Q: What does PBEsol give for L12 CrPt3 (Pm-3m)?
A: The lattice constant a is 3.861 Å, the ρ is 18.39 g/cm3, the mean nearest-neighbour distance is 2.730 Å and the avg. distance from Cr to its 12 NNs is 2.730 Å.
In experiments on CrPt3 (Pm-3m), a = 3.874 Å (quoted Cr-Cr distance along the cube edge).

Q: What does HSE06 give for a zirconium dopant on a bismuth site in Ca2BiAsO6 (Cmc21) (site fraction 1/4)?
A: The lattice constant a is 8.937 Å, the unit-cell parameter b is 11.66 Å, the lattice parameter c is 5.547 Å, the ⟨d⟩ from the doped site to its 4 NNs is 2.065 Å and the atomic volume change ΔΩ/Ω0 is -3.086 %.

Q: What does PBEsol give for La2CdZnSb2O2 (P-4m2)?
A: The lattice constant a is 4.247 Å, the lattice parameter c is 9.522 Å, the ρ is 7.068 g/cm3, the mean nearest-neighbour distance is 2.604 Å and the avg. distance from Sb to its 4 NNs is 2.806 Å.

Task: estimate the r2SCAN result for Zn (R-3m) (remark: doubtful: the k-mesh, or the interpolation on it, may be too coarse).
Answer: lattice constant a 2.680 Å and lattice parameter c 20.55 Å

Q: What does r2SCAN give for Mg3AuAg2 (P4/mmm)?
A: The lattice constant a is 3.326 Å, the lattice parameter c is 9.673 Å, the ρ is 7.535 g/cm3, the mean nearest-neighbour distance is 2.841 Å and the separation of the closest pair of atoms is 2.824 Å.

Q: What does r2SCAN give for a gallium dopant on a scandium site in AlB2-type scandium diboride (25% Ga doping)?
A: The lattice constant a is 3.094 Å, the lattice parameter c is 3.559 Å, the ⟨d⟩ from the doped site to its 12 NNs is 2.532 Å and the atomic volume change ΔΩ/Ω0 is -2.144 %.

Q: What does r2SCAN give for Cr substituting for Zr in cubic BaZrO3 (Pm-3m) (12.5% Cr)?
A: The lattice constant a is 4.172 Å, the ⟨d⟩ from the doped site to its 6 NNs is 1.993 Å and the atomic volume change ΔΩ/Ω0 is -2.373 %.

Q: What does r2SCAN give for W substituting for Bi in Sc4BiTe2Se (P2/m) (1 in 4)?
A: The lattice constant a is 7.149 Å, the unit-cell parameter b is 4.102 Å, the lattice parameter c is 7.118 Å, the ⟨d⟩ from the doped site to its 6 NNs is 2.580 Å and the atomic volume change ΔΩ/Ω0 is -0.095 %.

Q: What does PBEsol give for a copper dopant on a cobalt site in MnCo2Al (Fm-3m) (site fraction 1/16)?
A: The lattice constant a is 5.644 Å, the ⟨d⟩ from the doped site to its 8 NNs is 2.482 Å and the atomic volume change ΔΩ/Ω0 is 1.033 %.

Q: What does r2SCAN give for NiAgPd2In (Cm)?
A: The lattice constant a is 5.058 Å, the unit-cell parameter b is 2.919 Å, the lattice parameter c is 11.11 Å, the ρ is 10.12 g/cm3, the mean nearest-neighbour distance is 2.676 Å and the avg. distance from Ni to its 12 NNs is 2.749 Å.

Task: estimate the PBEsol result for a barium dopant on a lanthanum site in LaRuCo2 (R3m) (site fraction 1/8).
Answer: lattice constant a 4.124 Å, lattice parameter c 15.01 Å, ⟨d⟩ from the doped site to its 2 NNs 2.922 Å and atomic volume change ΔΩ/Ω0 1.125 %

Task: estimate the r2SCAN result for a ruthenium dopant on an iridium site in IrSn (P-3m1) (site fraction 1/18).
Answer: lattice constant a 3.979 Å, lattice parameter c 5.657 Å, ⟨d⟩ from the doped site to its 8 NNs 2.736 Å and atomic volume change ΔΩ/Ω0 -0.129 %

Q: What does r2SCAN give for an indium dopant on a germanium site in ZnGeSn2O6 (R3) (site fraction 1/4)?
A: The lattice constant a is 5.422 Å, the lattice parameter c is 14.30 Å, the ⟨d⟩ from the doped site to its 6 NNs is 2.207 Å and the atomic volume change ΔΩ/Ω0 is 1.531 %.

Task: estimate the PBEsol result for a hafnium dopant on a lanthanum site in BaLa2RuO6 (R-3) (site fraction 1/8).
Answer: lattice constant a 6.191 Å, lattice parameter c 13.78 Å, ⟨d⟩ from the doped site to its 6 NNs 2.124 Å and atomic volume change ΔΩ/Ω0 -1.899 %

Task: estimate the r2SCAN result for beta-trisilicon tetranitride.
Answer: lattice constant a 7.606 Å and lattice parameter c 2.906 Å
Experiment gives it a = 7.595, c = 2.902 Å (β, X-ray diffraction).

Task: estimate the r2SCAN result for SnSTe (I41md).
Answer: lattice constant a 7.851 Å and lattice parameter c 11.22 Å